With HSE, we obtain for Hf2CuIn in P4/mmm an elastic Debye temperature of 217.4 K. With r2SCAN+SOC, we obtain for Rb2GeF2Cl4 in C2/m a mean electron effective mass of 0.77 electron masses. With r2SCAN+SOC, we obtain for NbWAl in Fmm2 a volume of 16.5 Å³ per atom. With PBEsol+DMFT, we obtain for Ba2CoGa in R3m (+0.5% uniaxial strain along [11-20]) a theoretical band gap of 0.00 eV. In the lab, AgInS2 (I-42d) shows a band gap of 1.9 eV (chalcopyrite). With HSE, we obtain for chalcopyrite AgInS2 a theoretical smallest direct gap of 1.517 eV. Calculations on GaB4P4Sb in Imm2 with r²SCAN yield a volume of 14.4 Å³ per atom. With MACE-MPA-0 (machine-learned potential), we obtain for Y4MgAg in P4/mmm an elastic constant C44 of 31.76 GPa, a Poisson's ratio (Hill average) of 0.285, a longitudinal speed of sound in a polycrystal of 3.752 km/s, a transverse speed of sound in a polycrystal of 2.057 km/s and an elastic Debye temperature of 223.6 K. Calculations on Lu2TeSeH2 in P-6m2 with PET-OMat-S (machine-learned potential) yield a formation energy of -1.21 eV per atom. With GGA-PBEsol, we obtain for Pb2Zn3S2Se3 in R3m a formation energy of -0.49 eV per atom. With GGA-PBEsol, we obtain for SiGeN2O in P1 (remark: without LO-TO splitting) a highest zone-center phonon frequency of 935 cm⁻¹. Calculations on Cu2SiO3 in Cmc21 (-1.6% biaxial strain in the (100) plane) with r2SCAN+D3(BJ) yield a lowest optical phonon at the zone centre (negative if imaginary) of 53.13 cm⁻¹. With HSE, we obtain for Hf2N2S in P-3m1 a theoretical band gap of 1.73 eV. With r²SCAN, we obtain for Nb5Mo3 in P4/mmm (remark: without LO-TO splitting) a highest zone-center phonon frequency of 250 cm⁻¹. With HSE, we obtain for BaCu4P2 in R-3m a formation energy of -0.48 eV per atom. With r2SCANh, we obtain for In2STeSe in Cc a theoretical band gap of 1.97 eV. Experimentally, AuCu (P4/mmm) has a volume of 14.39 Å³/atom (diffraction). Calculations on AuCu I with PET-OMat-S (machine-learned potential) yield a volume of 14.9 Å³ per atom.